DFT results

| Formula | Symmetry | Case | Theory | Remark | Result | experiment |
|---|---|---|---|---|---|---|
| rutile WO2 | P42/mnm | - | PET-OMAD-S (machine-learned potential) | - | V/N 11.0 Å^3/atom | WO2 (P21/c): volume = 11.09 Å³/atom (diffraction) |
| Pt9GaSn2 | P-3m1 | - | DFT (r2SCAN) | doubtful: it includes the strain energy of another functional's geometry | excess enthalpy over a mechanical mixture of Pm-3m Pt3Ga and Pm-3m Pt3Sn -3.277 meV/atom | - |
| Si3Ge2Sn | P3m1, #156 | neutral Si_Sn, 24-atom supercell, referenced to the pure elements | DFT-PBEsol | - | formation energy -0.35 eV | - |
| Zn4Sn3GeO12 | Cm, #8 | - | DFT-PBE | - | average distance between Ge and its 4 nearest neighbours 1.775 angstrom; average distance between Sn and its 4 nearest neighbours 1.961 angstrom | - |
| alpha-SnO | - | two-dimensional crystal, 2 monolayers | rev-vdW-DF2 | - | mean nearest-neighbour distance 2.244 angstrom; separation of the outermost nuclei along the surface normal 7.259 angstrom; average interlayer distance d 4.906 angstrom | - |
| CdMgS2(11-20) | P3m1, #156 | film thickness 8.2 Å | DFT-PBEsol | - | surface energy per unit area 0.48 J/m2 | - |
| HfTiGe2Si2(110) | F222, #22 | film thickness 4.3 Å | DFT-PBEsol | - | vacuum work function 4.14 eV | - |
| HfTiSi2(100) | Pmn21, #31 | film thickness 7.4 Å | DFT-PBEsol | - | surface energy per unit area 2.13 J/m2 | - |
| CrFeB2(010) | Pmc21, #26 | film thickness 8.1 Å | DFT-PBEsol | - | surface energy per unit area 3.67 J/m2 | - |
| Pt4Ni3 | Cm, #8 | Ag_Ni (site 2 of 3), doped with 8.33% silver | DFT-PBEsol | - | unit cell dimension a 11.51 angstrom; lattice parameter b 2.700 angstrom; c 6.510 angstrom; average distance from the dopant site to its 12 nearest neighbors 2.703 angstrom; relative change in mean atomic volume 1.550 % | - |
| GeSSe | P2/m, #10 | two-dimensional crystal, 1L | PBE+D3 | - | electron affinity (EA) 5.52 eV | - |
| LaLuY2N3F3 | Pm, #6 | - | DFT-PBE | - | V/N 15.7 Å^3/atom | - |
| Sc3In2N5 | I4/mmm, #139 | - | PET-MAD-S 1.6 (machine-learned potential) | - | V/N 11.9 Å^3/atom | - |
| Mo2ReS3Se3 | Cm, #8 | - | r²SCAN+D3(BJ) | - | V/N 19.3 Å^3/atom | - |
| CdZnS2 | P3m1, #156 | neutral Va_S (next to 3 Cd and 1 Zn), cell size N_atoms = 36 | DFT-PBEsol | - | average outward displacement of the defect's nearest neighbors -0.282 angstrom; greatest distance moved by any host atom 0.575 angstrom | - |
| LiSb | P4/mmm, #123 | Au_Li, 1 in every 16 substituted | DFT (r2SCAN) | doubtful | DOS within ~0.4 eV of E_F 0.339 states/eV per atom | - |
| NbMoCo2Si2 | Pmn21, #31 | - | DFT (r2SCAN) | - | theoretical band gap E_g 0.00 eV | - |
| Al4AsPSb2 | Pm | - | DFT-PBE | - | average distance between As and its 4 nearest neighbours 2.502 angstrom; average distance between P and its 4 nearest neighbours 2.432 angstrom | - |
| ScAgP2S6 | P-31c, #163 | two-dimensional crystal, 1L | rev-vdW-DF2 | - | valence band maximum below the vacuum level 6.38 eV | - |
| TaNbC | P2/m, #10 | O_C (next to 4 Nb and 2 Ta), 1 in every 8 substituted | vdW-DF-cx | - | DOS within ~0.4 eV of E_F 0.378 states/eV per atom | - |
| VTaAs2Br2 | - | two-dimensional crystal | optB86b-vdW | - | total magnetic moment per atom 0.19 μ_B/atom | - |
| YSi2TaO8 | I-4m2 | neutral Si vacancy (site 1 of 2), 36-atom cell | DFT (r2SCAN) | - | average outward displacement of the defect's nearest neighbors 0.097 angstrom; greatest distance moved by any host atom 0.282 angstrom | - |
| wurtzite ZnS(11-20) | - | film thickness 7.7 Å | HSE06@PBE | - | theoretical E_g (direct) 3.752 eV | bulk ZnS (2H, P63mc): band gap = 3.91 eV (2 K, gap at Gamma) |
| Ba3Au2 | R-3, #148 | neutral C_i, 30-atom supercell, Ba-rich conditions | PET-MAD-S 1.6 (machine-learned potential) | - | formation energy 1.54 eV | - |
| TiO2-II(010) | Pbcn, #60 | film thickness 11.0 Å | revPBE | - | theoretical E_g (direct) 2.712 eV | bulk TiO2 (anatase, I41/amd): smallest direct gap = 3.98 eV (experiment quoted from earlier work) |
| CoPdSi2(100) | P21, #4 | film thickness 13.8 Å | DFT-PBEsol | - | vacuum work function 4.74 eV | - |
| YTaSe5S | Pm, #6 | - | r²SCAN+D3(BJ) | - | formation energy per atom -1.03 eV per atom | - |
| Cs2AgYCl6 | I4/mmm, #139 | Te_Cl, 1 in every 18 substituted | HSE06@PBE | - | theoretical maximum bandgap in the neighbourhood of the Fermi energy 2.596 eV; theoretical occupied-unoccupied gap 1.083 eV; total magnetic moment per cell 1 Bohr magnetons; largest local spin magnetic moment μ_spin 0.336 Bohr magnetons | - |
| ZrSnS4 | P2/m, #10 | - | PBE+D3(BJ) | - | bulk modulus B_0 35 GPa | - |
| SrCu2O3 | Pmmn, #59 | N_O (6-fold site), doped with 8.33% nitrogen | DFT-PBE | - | DOS within ~0.4 eV of E_F 0.347 states/eV per atom | - |
| Ga2Al3As3Sb2 | Cm, #8 | - | DFT-PBE | - | hole effective mass (harmonic mean over directions) 0.302 m0; G_Hill 34.38 GPa; Young's modulus E in the Hill approximation 85.59 GPa | - |
| In2GaN3 | Cmc21, #36 | - | GFN1-xTB (tight binding) | - | V/N 15.7 Å^3/atom | - |